{"compound": "CuMnO2", "space_group": "P-1", "system": "-2% uniaxial strain along [100]", "method": "DFT-r2SCAN", "remark": "doubtful", "orientationally averaged effective hole mass (harmonic average) [m0]": 2.058}
{"compound": "hexagonal VPb2", "space_group": "P6_222", "method": "DFT-PBEsol", "remark": "not the ground state", "net magnetic moment μ [μ_B/atom]": 0.40}
{"compound": "La2Sn2O7", "space_group": "Fd-3m", "system": "+3% uniaxial strain along [110], other dimensions held", "method": "GW (G₀W₀@r2SCAN)", "computed VBM–CBM gap [eV]": 4.28, "measured": "unstrained La2Sn2O7 (pyrochlore, Fd-3m): band gap 4.5 eV"}
{"compound": "MgGeTeO6", "space_group": "P312", "method": "SevenNet-l3i5 (machine-learned potential)", "minimum optical phonon frequency ω_min at the Γ point (imaginary modes negative) [cm^-1]": 143.0}
{"compound": "monoclinic TiNbO4", "space_group": "C2/m", "method": "DFT-r2SCAN", "E_f [eV atom⁻¹]": -3.08}
{"compound": "rhombohedral Pb3Cd2Te5", "space_group": "R-3m", "method": "DFT-r2SCAN", "lattice parameter a [Å]": 4.494, "c-axis lattice parameter [Å]": 54.99, "density ρ [g/cm3]": 7.689, "mean nearest-neighbor separation [Å]": 3.141}
{"compound": "hexagonal Nb3Zr3VBi2", "space_group": "P-62m", "method": "PET-OMat-S (machine-learned potential)", "E_f [eV atom⁻¹]": -0.11}
{"compound": "orthorhombic CS2", "space_group": "Pnma", "system": "under 2 GPa", "method": "PBEsol+D3(BJ)", "remark": "without LO-TO splitting", "maximum zone-center phonon frequency (no LO-TO splitting) [cm^-1]": 1532, "measured": "CS2 (Cmce) at ambient pressure: highest zone-centre phonon 1530 cm⁻¹ (ATR infrared)"}
{"compound": "hexagonal TiTe", "space_group": "P-6m2", "method": "MACE-MPA-0 (machine-learned potential)", "average volume per atom [Å3/atom]": 21.1, "measured": "TiTe (P63/mmc): volume 20.34 Å³/atom (diffraction)"}
{"compound": "Cd3HgS2Se2", "space_group": "R3m", "system": "-0.8% biaxial strain in the (11-20) plane", "method": "DFT-HSE06", "lattice strain Δd/d_0 of the (11-20) planes [%]": 0.780}
{"compound": "C4H10F4GeS2", "space_group": "P21/c", "system": "at 6 GPa", "method": "HSE06+D3(BJ)", "computed direct gap E_g,dir [eV]": 6.075}
{"compound": "monoclinic C4O2Se4", "space_group": "P2_1/c", "system": "under 3 GPa", "method": "r2SCAN+D3(BJ)", "computed VBM–CBM gap [eV]": 2.35}
{"compound": "tetragonal HgSnBi2", "space_group": "P4/mmm", "method": "DFT-PBEsol", "average volume per atom [Å3/atom]": 27.7}
{"compound": "orthorhombic Ti2FeCo2", "space_group": "Immm", "method": "PBEsol+DMFT", "largest long-lived d-shell local moment in the paramagnetic state [μ_B]": 1.045, "instantaneous d-shell moment (maximum over sites) [μ_B]": 2.010, "quasiparticle mass renormalization": 1.885}
{"compound": "C10H4Bi2S2", "space_group": "P21/c", "system": "+2% biaxial strain in the (001) plane", "method": "SG4", "electronic density of states near the Fermi level (within about 0.4 eV) [states/eV per atom]": 0.101}
{"compound": "hexagonal SmAgPb", "space_group": "P6_3mc", "system": "applied [1-100]–[0001] shear of +0.75%", "method": "DFT-PBEsol", "computed VBM–CBM gap [eV]": 0.00}
{"compound": "orthorhombic FeBi3O7", "space_group": "C222_1", "method": "rMS-RPBEl", "remark": "not the ground state", "E_f [eV atom⁻¹]": -0.92}
{"compound": "Chevrel-phase Mo3Te4", "system": "(11-20) plane strained biaxially by +1.6%", "method": "DFT-r2SCAN", "average volume per atom [Å3/atom]": 26.9, "measured": "unstrained Mo3Te4 (R-3): volume 24.94 Å³/atom (293 K, diffraction)"}
{"compound": "MnAgCuAl", "space_group": "F-43m", "method": "PBEsol+DMFT", "largest long-lived d-shell local moment in the paramagnetic state [μ_B]": 3.492, "instantaneous d-shell moment (maximum over sites) [μ_B]": 3.628}
{"compound": "Zn4NiAgGa2", "space_group": "P4/mmm", "method": "DFT-PBEsol", "electronic density of states near the Fermi level (within about 0.2 eV) [states/eV per atom]": 0.349}
{"compound": "orthorhombic MoPt2", "space_group": "Immm", "system": "(010) plane strained biaxially by -1%", "method": "DFT-r2SCAN", "average volume per atom [Å3/atom]": 15.0, "measured": "unstrained MoPt2 (Immm): volume 15.06 Å³/atom (diffraction)"}
{"compound": "Ba2IrRhSb2F2", "space_group": "P-4m2", "method": "rev-vdW-DF2", "electronic density of states near the Fermi level (within about 0.2 eV) [states/eV per atom]": 0.554}
{"compound": "orthorhombic ZrTi2MoZn2", "space_group": "Cmmm", "system": "uniaxial strain ε = -3% along [001]", "method": "DFT-HSE06", "electronic density of states near the Fermi level (within about 0.2 eV) [states/eV per atom]": 0.641, "strain energy [meV atom⁻¹]": 6.015, "uniaxial stress σ (positive in tension) [GPa]": -4.079}
{"compound": "monoclinic Cs2BaPb2Te4", "space_group": "C2/m", "system": "applied [001]–[010] shear of +3.6%", "method": "vdW-DF-cx", "computed direct gap E_g,dir [eV]": 0.894}